Zr2FeCoNi2GaAl (Pmm2) was studied in PBEsol, where its atomic volume equals 13.6 Å3/atom. Within r2SCAN, La4NiPdN4 (Cmmm) (+2.4% biaxial strain in the (001) plane) is found to have an atomic volume of 18.0 Å3/atom. AcAgSeO6 (#149) was studied in rMS-RPBEl, where its atomic volume equals 14.4 Å3/atom. Zr3TaSn2 (#164) was studied in PET-OMAD-S (machine-learned potential), where its atomic volume equals 20.6 Å3/atom. Sr2Os4GeP3 (#38) (at 3 GPa) was studied in CHGNet 0.3.0 (machine-learned potential), where its atomic volume equals 18.2 Å3/atom. Within HSE06+D3, C5H4As2O3Se2 (#2) (at 2 GPa) is found to have an atomic volume of 13.9 Å3/atom. Within r²SCAN+rVV10, GeH2ClI (#33) is found to have an atomic volume of 23.4 Å3/atom. Within PBEsol+U, RbNiO6I (P312) (at 4.5 GPa) is found to have an atomic volume of 14.1 Å3/atom. CaLaPd2Si4 (#38) was studied in HSE06, where its atomic volume equals 19.1 Å3/atom. Within LDA, BaAg2As2 (#139) is found to have an atomic volume of 22.0 Å3/atom. Experimentally, BaAg2As2 (I4/mmm) has a volume of 23.02 Å³/atom (295 K, diffraction). Within rev-vdW-DF2, PdGeTe3 (#12) is found to have an atomic volume of 29.9 Å3/atom. Within rev-vdW-DF2, As4Se2S3 (#15) (under uniaxial strain of -2.4% in the [100] direction) is found to have an atomic volume of 24.7 Å3/atom. Within PBEsol, SnGe5Se5Te (#10) (at 1 GPa) is found to have an atomic volume of 22.6 Å3/atom. BaSrCoVO6 (#216) was studied in PBEsol, where its atomic volume equals 11.2 Å3/atom. Within r2SCAN, Sc2Bi2TeSe (#99) (-1% isotropic strain within the (100) plane) is found to have an atomic volume of 26.0 Å3/atom. Sc3FeSn (#221) was studied in PET-OMat-S (machine-learned potential), where its atomic volume equals 22.0 Å3/atom. TaPd (#129) (+1.5% isotropic strain within the (001) plane) was studied in PET-MAD-S 1.6 (machine-learned potential), where its atomic volume equals 16.6 Å3/atom. Sn3Si3N8 (C2) was studied in PET-OMat-S+D3(BJ) (machine-learned potential), where its atomic volume equals 12.2 Å3/atom. HfTi4N5 (#139) was studied in PET-MAD-S 1.6 (machine-learned potential), where its atomic volume equals 10.0 Å3/atom. Sr2Rh2Pd (Immm) was studied in r2SCAN, where its atomic volume equals 22.7 Å3/atom. Within rVV10, C6H8N10O10 (#2) (-0.8% isotropic strain within the (010) plane) is found to have an atomic volume of 9.9 Å3/atom. Experiment gives unstrained C6H8N10O10 (P-1) a volume of 10.11 Å³/atom (173 K, diffraction). Within OFR2, CdScRhPt (#216) is found to have an atomic volume of 16.5 Å3/atom. Within r²SCAN+D3(BJ), C12H10Cl2HgN2O4 (#2) (-4.5% isotropic strain within the (001) plane) is found to have an atomic volume of 10.4 Å3/atom. Experimentally, unstrained C12H10Cl2HgN2O4 (P-1) has a volume of 11.63 Å³/atom (298 K, diffraction). Within r2SCAN, SrPb2SnTe3S (Pm) (-2% uniaxial strain along [100]) is found to have an atomic volume of 33.5 Å3/atom. Within LDA, MnCu2Ga (#216) is found to have an atomic volume of 11.9 Å3/atom. MgGa6Al (#123) was studied in PET-OMat-S (machine-learned potential), where its atomic volume equals 18.5 Å3/atom. Zr3PtNiAgAl3 (P-6) was studied in mBEEF, where its atomic volume equals 17.2 Å3/atom. C4H12P10S8 (#2) (at 1 GPa) was studied in PET-MAD-S 1.6+D3(BJ) (machine-learned potential) (remark: doubtful: it relaxed to a cell whose proportions differ from the given one's by over 8%), where its atomic volume equals 15.6 Å3/atom. Sc4Ni6SiGe (#164) (under uniaxial strain of -1.6% in the [11-20] direction) was studied in MACE-MPA-0 (machine-learned potential), where its atomic volume equals 14.0 Å3/atom. Nb3V3Fe2 (#12) was studied in PBEsol, where its atomic volume equals 13.8 Å3/atom. Within PBEsol, RuCo6Ag3 (#156) is found to have an atomic volume of 12.7 Å3/atom. Within rSCAN, Pd3In (#221) (+3.6% isotropic strain within the (110) plane) is found to have an atomic volume of 16.7 Å3/atom.